{"compound": "NiSi64", "space_group": "P-43m", "method": "r2SCAN with spin–orbit coupling", "remark": "The undoped crystal's own electrons and holes change the coefficient by 10 μV/K or more up to 10¹⁸ per cm³ at 600 K and up to 10¹⁹ at 900 K, and the second set's often at heavier doping and lower temperature too. Those values, of which some even have their sign reversed, hang on the gap, and on giving electrons and holes the same relaxation time. HSE06 gives these bands a gap of 0.98 eV", "undoped conductivity over relaxation time (300 K) [×10¹⁸ per Ω m s]": 7.3e-05, "undoped conductivity over relaxation time (600 K) [×10¹⁸ per Ω m s]": 0.040, "undoped conductivity over relaxation time (900 K) [×10¹⁸ per Ω m s]": 0.40}
{"compound": "Rb2S2", "space_group": "P-62m", "method": "r2SCAN and r2SCAN+rVV10", "largest Pockels coefficient [pm/V]": 0.35, "largest n3r [pm/V]": 1.64, "largest n3r over the permittivity along the field [pm/V]": 0.35}
{"compound": "Fe5Ga", "space_group": "Cmmm", "method": "r2SCAN", "highest mode slope [cm-1/GPa]": 2.9, "highest mode Gruneisen parameter": 1.52, "bulk modulus [GPa]": 158}
{"compound": "wurtz-stannite Ag2ZnSiS4", "system": "electrons", "method": "HSE06 with spin–orbit coupling", "Seebeck coefficient at 300 K (doping 1e+18 per cm³) [μV/K]": -308, "Seebeck coefficient at 300 K (doping 1e+19 per cm³) [μV/K]": -132, "Seebeck coefficient at 300 K (doping 1e+20 per cm³) [μV/K]": -35}
{"compound": "Cu3VSeS3", "space_group": "R3m", "method": "r2SCAN", "mean phonon frequency (Cu) [cm-1]": 143, "mean phonon frequency (V) [cm-1]": 316, "mean phonon frequency (Se) [cm-1]": 165, "mean phonon frequency (S) [cm-1]": 285}
{"compound": "ZnV2O6", "space_group": "P-1", "system": "electrons", "method": "HSE06 with spin–orbit coupling", "Seebeck coefficient at 900 K (doping 1e+18 per cm³) [μV/K]": -793, "Seebeck coefficient at 900 K (doping 1e+19 per cm³) [μV/K]": -594, "Seebeck coefficient at 900 K (doping 1e+20 per cm³) [μV/K]": -396, "Seebeck coefficient at 900 K (doping 1e+21 per cm³) [μV/K]": -199}
{"compound": "BaTeS3", "space_group": "Pnma", "method": "r2SCAN+rVV10", "compliances at 0 K (S11) [1/TPa]": 31.8, "compliances at 0 K (S22) [1/TPa]": 15.8, "compliances at 0 K (S33) [1/TPa]": 27.9, "compliances at 0 K (S12) [1/TPa]": -1.85, "compliances at 0 K (S13) [1/TPa]": -14.2, "compliances at 0 K (S23) [1/TPa]": -5.15}
{"compound": "NH4BeF3", "space_group": "P2_1/c", "system": "holes", "method": "r2SCAN with spin–orbit coupling", "remark": "The holes are so heavy that they may hop rather than move in bands, which the calculation assumes", "highest power factor over relaxation time (300 K) [×10¹⁰ W/(m K² s)]": 7.6, "highest power factor over relaxation time (600 K) [×10¹⁰ W/(m K² s)]": 7.3, "highest power factor over relaxation time (900 K) [×10¹⁰ W/(m K² s)]": 6.6}
{"compound": "rhombohedral BaCN2", "observed": "BaCN2 (tetragonal, I4/mcm): highest zone-centre phonon = 1960 cm⁻¹ (powder, FT-IR)", "method": "r2SCAN", "remark": "has imaginary modes; without LO-TO splitting", "highest zone-center phonon frequency [cm⁻¹]": 2036}
{"compound": "SrWN3", "space_group": "P1", "method": "r2SCAN", "volume [Å³ per atom]": 14.4}
{"compound": "Ba5In4Te4S7", "space_group": "Imm2", "method": "r2SCAN+rVV10 and r2SCAN", "strongest infrared line [cm-1]": 298, "strongest infrared line's intensity [km/mol]": 706, "total infrared intensity [km/mol]": 5503, "highest polar longitudinal frequency [cm-1]": 356}
{"compound": "LiInS2", "space_group": "Pna2_1", "method": "r2SCAN", "vibrational free energy (50 K) [meV/atom]": 42, "vibrational free energy (100 K) [meV/atom]": 39, "vibrational free energy (200 K) [meV/atom]": 24, "vibrational free energy (298 K) [meV/atom]": -1, "vibrational free energy (600 K) [meV/atom]": -118, "vibrational free energy (1000 K) [meV/atom]": -332}
{"compound": "LaBiCu2O2S2", "space_group": "P4mm", "method": "r2SCAN", "rms displacement along one axis at 298 K (La) [Å]": 0.078, "rms displacement along one axis at 298 K (Bi) [Å]": 0.085, "rms displacement along one axis at 298 K (Cu) [Å]": 0.164, "rms displacement along one axis at 298 K (O) [Å]": 0.086, "rms displacement along one axis at 298 K (S) [Å]": 0.098}
{"compound": "B32 NaIn", "system": "electrons", "method": "r2SCAN with spin–orbit coupling", "remark": "The undoped crystal's own electrons and holes change the coefficient by 10 μV/K or more up to 10²¹ per cm³ at 300 K, up to 10²¹ at 600 K and up to 10²¹ at 900 K, and the second set's often at heavier doping and lower temperature too. Those values hang on the overlap, and on giving electrons and holes the same relaxation time. r2SCAN can close a real gap. HSE06 gives these bands no gap", "Seebeck coefficient at 300 K (doping 1e+18 per cm³) [μV/K]": -13, "Seebeck coefficient at 300 K (doping 1e+19 per cm³) [μV/K]": -14, "Seebeck coefficient at 300 K (doping 1e+20 per cm³) [μV/K]": -15, "Seebeck coefficient at 300 K (doping 1e+21 per cm³) [μV/K]": -20}
{"compound": "ZrTiO4", "space_group": "P1", "observed": "ZrTiO4 (Pbcn): static permittivity = 42", "method": "r2SCAN", "static dielectric constant": 29.4}
{"compound": "LaBiO3", "space_group": "R3c", "method": "r2SCAN", "mean on site force constant (La) [N/m]": 186, "mean on site force constant (Bi) [N/m]": 207, "mean on site force constant (O) [N/m]": 116}
{"compound": "Co3InSnS2", "space_group": "R-3m", "method": "r2SCAN", "rms displacement at 298 K (Co, c) [Å]": 0.079, "rms displacement at 298 K (Co, perpendicular to c) [Å]": 0.068, "rms displacement at 298 K (In, c) [Å]": 0.066, "rms displacement at 298 K (In, perpendicular to c) [Å]": 0.095, "rms displacement at 298 K (Sn, c) [Å]": 0.140, "rms displacement at 298 K (Sn, perpendicular to c) [Å]": 0.063}
{"compound": "Y4Te3Se2S2", "space_group": "C2/m", "method": "r2SCAN with spin–orbit coupling", "undoped conductivity over relaxation time (best conducting, 900 K) [×10¹⁸ per Ω m s]": 0.0030, "undoped conductivity over relaxation time (second, 900 K) [×10¹⁸ per Ω m s]": 0.00034, "undoped conductivity over relaxation time (third, 900 K) [×10¹⁸ per Ω m s]": 0.00030}
{"compound": "SrNi2Si", "space_group": "Pmmn", "method": "r2SCAN", "remark": "without LO-TO splitting", "highest zone-center phonon frequency [cm⁻¹]": 397}
{"compound": "TbRu2Si2", "space_group": "I4/mmm", "method": "r2SCAN", "highest phonon energy [meV]": 50}
{"compound": "YCrO3", "space_group": "Pnma", "system": "at 300 K", "method": "r2SCAN+U", "cubic forces at classical thermal displacements percent of harmonic": 13, "four phonon percent of heat carrying phonons scattering": 6, "tunnelling percent of conductivity": 4}
{"compound": "FeV3O8", "space_group": "Cm", "method": "r2SCAN+U and HSE06", "largest longitudinal e [C/m²]": 1.39, "largest longitudinal d [pC/N]": 5.1, "largest shear d [pC/N]": 5.6, "size of hydrostatic d [pC/N]": 6.5, "largest longitudinal g [mV m/N]": 36.7, "largest thickness coupling k2 [%]": 4.6}
{"compound": "Cu2ZnSnS4", "space_group": "Pmn21", "system": "holes", "method": "r2SCAN with spin–orbit coupling", "remark": "The undoped crystal's own electrons and holes change the coefficient by 10 μV/K or more up to 10¹⁹ per cm³ at 600 K and up to 10²⁰ at 900 K, and the second set's often at heavier doping and lower temperature too. Those values, of which some even have their sign reversed, hang on the gap, and on giving electrons and holes the same relaxation time. r2SCAN usually makes a gap too narrow. HSE06 gives these bands a gap of 1.22 eV", "highest power factor over relaxation time (with a coefficient of at least 100 microvolt per K, 300 K) [×10¹⁰ W/(m K² s)]": 6.3}
{"compound": "Ag2Ga2GeO6", "space_group": "C2/m", "method": "r2SCAN", "strongest infrared line [cm-1]": 384, "strongest infrared line's intensity [km/mol]": 2053, "total infrared intensity [km/mol]": 6046, "highest polar longitudinal frequency [cm-1]": 705}